First-principles data

At the DFT (PBE) level, CuInAg (I4mm) (on the lattice of CuInSn) shows a density of states within about 0.2 eV of the Fermi level of 0.342 states/eV per atom.

At the LDA (VWN) level, monoclinic HfO2 (P21/c) (-1.5% biaxial strain in the (100) plane, other dimensions held) (remark: doubtful) shows a hole mass (harmonic mean over directions) of 2.546 m_e.

At the PET-OMAD-S (machine-learned potential) level, α-cadmium sulphate (-1.5% (001) biaxial strain) shows a lowest optical phonon at the zone centre (negative if imaginary) of 63.52 cm⁻¹.

According to SevenNet-0 (machine-learned potential), monoclinic SiAl5 (C2/m, #12) has a volume of 16.2 Å³/atom.

At the rev-vdW-DF2 level, Bi2SbGaTe6 (Cm) (-0.75% biaxial strain in the (100) plane) shows a longest distance from Sb to its first shell of neighbours of 3.298 Å and a strain normal to the (100) plane of 0.897 %.

According to WC, rutile molybdenum dioxide (uniaxially strained by +3.6% along [001]) has a net magnetic moment of 0.66 μB/atom.

According to DFT (PBE), orthorhombic TmNiGe (Pnma, #62) has a lattice constant a of 6.811 Å, a lattice constant b of 4.199 Å and a lattice constant c of 7.219 Å.

According to DFT (PBE), rhombohedral ZrTa4C5 (R-3m, #166) has a volume of 11.5 Å³/atom.

At the DFT (PBE) level, orthorhombic WMoO6 (Pmm2, #25) (under an applied pressure of 20 GPa) shows a change in volume of -10.25 %.

According to revPBE+D3(BJ), η2-AlCu (C2/m) (+1.6% uniaxial strain along [100]) has a density of states within about 0.2 eV of the Fermi level of 0.206 states/eV per atom.

According to r2SCAN meta-GGA, BAl5N5P (P3m1) (remark: doubtful: it includes the strain energy of another functional's geometry) has a formation energy of -1.36 eV/atom.

As measured, SiC (4-layer polytype, P63mc) has a size of the birefringence of 0.0543 (doped, at 584 nm, interference fringes in a prism). As measured, unstrained SiC (4H, P63mc) has an electronic permittivity of 6.56 (in the basal plane) and a refractive index of 2.7 (298 K). At the DFT (PBE) level, 4H-silicon carbide (+3% (0001) biaxial strain) shows a lowest optical phonon at the zone centre (negative if imaginary) of 190.2 cm⁻¹, a mean electronic relative permittivity of 7.293, a long-wavelength refractive index (mean over directions) of 2.701 and a birefringence (extraordinary less ordinary index) of -0.002.

As measured, TiO2 (I41/amd) has a volume of 11.36 Å³/atom (diffraction). At the rev-vdW-DF2 level, titania (anatase) shows a volume of 11.5 Å³/atom.

According to PBE+D3(BJ), trigonal PtSeTe (P3m1, #156) has a density of states within about 0.2 eV of the Fermi level of 0.339 states/eV per atom and a mean Fermi velocity of 5.219 10⁵ m/s.

At the DFT (PBE) level, rhombohedral LiInTe2 (lithium indium telluride) (R3m, #160) shows a lowest optical phonon at the zone centre (negative if imaginary) of 31.61 cm⁻¹.

In experiments on MnSnO3 (R-3), a = 5.359, c = 14.505 Å (diffraction). At the r2SCAN meta-GGA level, ilmenite-type manganese metastannate shows a density of 6.101 g/cm³, a mean distance to the nearest neighbour of 2.062 Å, a lattice constant a of 5.369 Å, a lattice constant c of 14.50 Å and a mean distance from the Sn site to its 6 nearest neighbours of 2.088 Å.